First-principles data

As measured, MoSSe (P3m1) has a band gap of 1.96 eV (film, 1 layer, 13 K, scanning tunnelling spectroscopy). With HSE06, we obtain for bulk Janus 3R-MoSSe a calculated band gap of 1.2 eV.

With GGA-PBE, we obtain for the Ir(111) surface (11.2 Å thick layer) a surface energy of 2.2 J/m2.

As measured, PbSe0.5S0.5 (alloy, Fm-3m) has a band gap of 0.33 eV (300 K). With GW (G0W0@PBE), we obtain for ordered PbSe₀.₅S₀.₅ (P4/mmm) a calculated band gap of 0.5 eV.

Calculations on a two-dimensional structure of ordered W₀.₂₅Mo₀.₇₅O₃ (Amm2) (1 monolayer) with GGA-PBE (remark: doubtful: it includes the strain energy of another functional's geometry) yield an energy of formation of -1.9 eV/atom.

With LDA+U, we obtain for SnTiO₄ (P312) (remark: doubtful: it relaxed to a cell whose proportions differ from the given one's by over 8%) a hole mass (harmonic mean over directions) of 3.266 m_e.

Calculations on Lu2Sc2As3P (I4/mmm) with PET-MAD-S 1.6 (machine-learned potential) yield a shear modulus (Hill average) of 66.33 GPa, a Young's modulus (Hill average) of 159.4 GPa, a highest zone-centre vibration of the computed cell of 300.5 cm⁻¹ and an energy of mixing from LuScP2 and LuScAs2 in the P4/mmm structure of 7.297 meV/atom.

With revTPSS, we obtain for a nitrogen substitutional on oxygen (N_O) (site 3 of 3) in SrHfO₃ (Cmcm) (8.33% N doping) a net spin moment of the cell of 1 μB and a largest spin moment on one atom of 0.510 μB.

When AlP (F-43m) is measured, the band gap is 2.45 eV (300 K). Calculations on zinc-blende AlP (F-43m) with HSE06 yield a calculated widest gap near the Fermi level of 2.350 eV and a calculated gap between filled and empty levels of 2.350 eV.

Calculations on the ordered Mg₀.₂Zn₀.₈S(11-20) surface (R3m) (7.6 Å thick layer) with LDA yield a mean distance to the nearest neighbour of 2.260 Å, a distance between the film's outermost nuclei of 6.282 Å and a shortest distance between two atoms of 2.224 Å.

Calculations on TaNbRu₃Co₃ (P4mm) with PET-OMat-S (machine-learned potential) yield a volume of 14 Å³/atom.

With SevenNet-0 (machine-learned potential), we obtain for a neutral vacant sulfur site (Vac_S) in a sheet of HfS₂ (Hf-rich limit, 36-atom supercell) a defect formation energy of -0.2 eV.

With PBE+D3, we obtain for CuAu-I-type GaSb₀.₅As₀.₅ a volume of 27 Å³/atom.

Calculations on Y₃InPN₃ (P4/mmm) with SevenNet-0 (machine-learned potential) yield a volume of 17 Å³/atom.

Calculations on IrAl₃ (Pm-3m) with MACE-MPA-0 (machine-learned potential) yield an energy of formation of -0.5 eV/atom.

Calculations on a two-dimensional structure of ordered FeSe₀.₅S₀.₅ with GGA-PBE (remark: doubtful) yield an energy of formation of -0.4 eV/atom.

With PBE0@PBE, we obtain for a two-dimensional structure of 3R-MoS₂ (3 layers thick) a calculated band gap of 2.2 eV.